Benchmark for orange HgI2 (P42/nmc)

### Volume
| source | value | notes |
|---|---|---|
| measured | 39.67 Å³/atom | 200 K, diffraction |
| r2SCAN+rVV10 | 40.25 Å³/atom | calculated |